DFT results

Compound & Space group & Case & Method & Remark & Result & experiment \\
\hline
CoHfBe2 & Fm-3m & - & r²SCAN+rVV10 & - & density of states within about 0.2 eV of the Fermi level 0.420 states/eV per atom; mean Fermi velocity 4.601 10⁵ m/s & - \\
Co2Fe3 & Fmmm & - & PBEsol & doubtful & density of states within about 0.2 eV of the Fermi level 1.187 states/eV per atom & - \\
IrMgBa2O6 & Fm-3m & - & SCAN & not the ground state & density of states within about 0.2 eV of the Fermi level 0.860 states/eV per atom; largest spin moment on one atom 0.000 μB & - \\
hcp scandium & P63/mmc & - & PBE & - & density of states within about 0.2 eV of the Fermi level 2.018 states/eV per atom & - \\
WMoN2 & P-3m1 & - & AM05 & - & density of states within about 0.2 eV of the Fermi level 0.428 states/eV per atom; mean Fermi velocity 7.565 10⁵ m/s & - \\
NiNbGe2Si2 & F222 & using the HfNiGe2Si2 cell parameters & LDA & - & density of states within about 0.2 eV of the Fermi level 0.631 states/eV per atom & - \\
fluorite-type nickel disilicide & - & +3.6% [001]/[110] shear strain & LDA & - & density of states within about 0.2 eV of the Fermi level 0.299 states/eV per atom; mean Fermi velocity 6.483 10⁵ m/s & - \\
Al3CuLa & I4mm & using the LaAuAl3 cell parameters & PBE & - & density of states within about 0.2 eV of the Fermi level 0.306 states/eV per atom & - \\
cubic perovskite BaMoO3 & Pm-3m & - & r2SCAN & - & density of states within about 0.2 eV of the Fermi level 0.392 states/eV per atom & - \\
cubic SrVO3 & Pm-3m & - & r2SCAN & doubtful: the average over energy may be far from the value at the Fermi level itself, and can even change the other way & density of states within about 0.2 eV of the Fermi level 0.281 states/eV per atom; spin polarisation near the Fermi level 87.57 % & - \\
Bi2MnCa & P4/nmm & (110) in-plane biaxial strain of -2% & PBE & - & density of states within about 0.2 eV of the Fermi level 0.332 states/eV per atom; largest spin moment on one atom 4.275 μB & unstrained Bi2MnCa (P4/nmm): ordered moment = 3.68 μB (single crystal, for Mn, 50 K, single-crystal neutron diffraction) \\
Ag4S3 & R-3m & on the lattice of Ag4Se3 & r2SCAN & - & density of states within about 0.2 eV of the Fermi level 0.728 states/eV per atom & - \\
Ni2PtCoSi4 & Pm & - & BLYP & - & density of states within about 0.2 eV of the Fermi level 0.339 states/eV per atom & - \\
Co6WTa & P-6m2 & +1.5% (11-20) biaxial strain, out-of-plane dimension fixed & PBEsol & - & density of states within about 0.2 eV of the Fermi level 0.992 states/eV per atom; energy relative to the unstrained cell 10.82 meV/atom; mean in-plane stress, positive in tension 9.707 GPa & - \\
In2SbAlAs4 & P3m1 & - & r²SCAN+D3(BJ) & doubtful & density of states within about 0.2 eV of the Fermi level 0.094 states/eV per atom & - \\
Ga2SeTe2 & R-3m & using the Sb2SeTe2 cell parameters & SCAN & - & density of states within about 0.2 eV of the Fermi level 0.439 states/eV per atom & - \\